Computed values

PBE run on Na2Ga in I4/mcm, on the lattice of Na2Au (remark: doubtful) finished: density of states N(E) averaged over approximately EF ± 0.2 eV = 0.451 states/eV per atom
HSE06@PBE run on zinc-blende indium phosphide in F-43m, cubic, applied [110]–[001] shear of +3.6% finished: calculated smallest direct gap = 0.938 eV; vs experiment: unstrained InP (cubic (-43m), F-43m): band gap 1.35 eV
PBE run on MnPtSe2 in P-3m1 finished: density of states N(E) averaged over approximately EF ± 0.4 eV = 0.662 states/eV per atom, highest spin magnetic moment among all atomic sites = 3.732 μ_B
PBEsol run on strontium magnesium molybdate in I4/m, tetragonal, ε = +2.4% along [100], all other strain components zero finished: mean distance to the closest neighbouring atom = 2.067 Å, d_min(Mo–first shell) = 1.917 Å, longest Mo–neighbour distance in the first coordination sphere = 1.923 Å
PBE run on AlGaN2 in R3m, rhombohedral finished: C33 = 395.6 GPa, C44 = 94.74 GPa, VRH Poisson's ratio = 0.247, hardness (Vickers, empirical estimate) = 16.73 GPa, longitudinal sound velocity vl (polycrystalline) = 8.451 km s⁻¹, speed of sound (shear waves, polycrystal) = 4.895 km s⁻¹
PBE run on Hf4Si5Ti4 in Cmmm, orthorhombic, (001)-plane biaxial strain: +3%, cell clamped out of plane finished: mean distance to the closest neighbouring atom = 2.675 Å, d_min(Hf–first shell) = 2.722 Å, longest Hf–neighbour distance in the first coordination sphere = 3.251 Å
optB86b-vdW run on HfPt3Se8, ultrathin sheet finished: ionization energy = 5.37 eV
PET-MAD-S 1.6+D3(BJ) (machine-learned potential) run on Al5N8Y3 in Cmm2, orthorhombic finished: lowest zone-center optical phonon frequency (negative if imaginary) = -149.5 cm-1
MACE-MPA-0 (machine-learned potential) run on O6SrZr3 in P4/mmm, tetragonal finished: volume per atom = 14.5 Å^3/atom
PBE run on monoclinic Nb6C5 in C2/m, +2.4% uniaxial strain along [100] finished: lattice parameter a = 5.627 Å, lattice parameter b = 9.445 Å, unit-cell parameter c = 5.463 Å, calculated density = 7.519 g/cm³, mean distance to the closest neighbouring atom = 2.147 Å, d_min(C–first shell) = 2.123 Å; vs experiment: Nb6C5 (C2/m): a = 5.447, b = 9.435, c = 5.447 Å (diffraction, on the paper's own axes)
PET-OMAD-S (machine-learned potential) run on ScIn3N4 in Pm-3m finished: volume per atom = 12.3 Å^3/atom
PBEsol run on MgPtTiO4 in Imma, -2% uniaxial strain along [001] finished: energy relative to the unstrained structure = 1.499 meV atom⁻¹, uniaxial stress (+ tensile, − compressive) = -1.843 GPa
PBEsol run on barium peroxide in Fm-3m, cubic (remark: doubtful) finished: mean distance to the closest neighbouring atom = 2.647 Å, lattice parameter a = 6.113 Å, smallest separation between any barium atom and another atom = 2.647 Å
revPBE+D3(BJ) run on GeO4Si in P321, trigonal finished: volume per atom = 16.5 Å^3/atom
MACE-MPA-0 (machine-learned potential) run on Ge2HfNbO8 in P-4m2, tetragonal, at a pressure of 4.5 GPa finished: volume per atom = 10.4 Å^3/atom
HSE06@PBE run on BGaP2 in P3m1, trigonal, biaxially strained by +2% in the (0001) plane finished: calculated bandgap energy = 1.22 eV
HSE06 run on CHfN8Si4 in Pm, monoclinic finished: calculated smallest direct gap = 3.240 eV
LAK run on Si3Sn in P-4m2, tetragonal finished: compression modulus = 77 GPa
PBEsol run on CdHgTe2 in P3m1, +1% biaxial strain in the (0001) plane finished: volume per atom = 34.9 Å^3/atom
PBEsol run on hafnium germanate in P-42_1m, tetragonal finished: calculated density = 8.018 g/cm³, mean distance to the closest neighbouring atom = 1.934 Å, lattice parameter a = 4.615 Å, unit-cell parameter c = 6.130 Å, average of the 6 shortest interatomic distances from the Ge site = 1.923 Å
LDA run on SnO, sheet finished: lowest zone-center optical phonon frequency (negative if imaginary) = 95.29 cm-1
PET-OMat-S (machine-learned potential) run on Br6GdNa3 in R3, rhombohedral, +1.5% uniaxial strain parallel to [0001] finished: energy relative to the unstrained structure = 0.413 meV atom⁻¹, uniaxial stress (+ tensile, − compressive) = 0.271 GPa
LDA run on AgCuZrS3 in Cmcm finished: calculated bandgap energy = 0.45 eV
rigid-ion Morse (force field) run on alumina in R-3, rhombohedral finished: volume per atom = 8.6 Å^3/atom; vs experiment: Al2O3 (R-3c): volume 8.50 Å³/atom (diffraction)
MACE-MPA-0 (machine-learned potential) run on Ge2HfO6Ti in I4mm, tetragonal finished: volume per atom = 13.6 Å^3/atom
PBEsol+D3(BJ) run on BeMg3Hg3S7 in R3m finished: ΔHf = -0.88 eV per atom
PBE+U run on O6Sr2TiZr in P4/mmm, tetragonal (remark: doubtful) finished: me* = 0.89 m0
PBEsol run on Li2Pb in Fm-3m, cubic finished: calculated density = 5.186 g/cm³, mean distance to the closest neighbouring atom = 2.843 Å, lattice parameter a = 6.566 Å, average of the 4 shortest interatomic distances from the Li site = 2.843 Å
AM05 run on CsLiMoO4 in F-43m finished: VRH Poisson's ratio = 0.387, longitudinal sound velocity vl (polycrystalline) = 3.796 km s⁻¹, speed of sound (shear waves, polycrystal) = 1.630 km s⁻¹, θD from the mean sound velocity = 197.4 K
CHGNet 0.3.0 (machine-learned potential) run on Cd2HgMg2Te6Zn in C2, monoclinic, biaxially strained by -0.5% in the (100) plane finished: energy relative to the unstrained structure = 0.087 meV atom⁻¹, mean in-plane normal stress in the tension-positive convention = -0.085 GPa
RPBE run on IrO4Ti in Cmmm, orthorhombic (remark: doubtful: it includes the strain energy of another functional's geometry) finished: ΔHf = -1.68 eV per atom
revPBE run on awaruite (FeNi3) finished: net magnetic moment μ = 1.24 Bohr magnetons per atom; vs experiment: saturation moment per atom 1.183 μB (magnetic induction)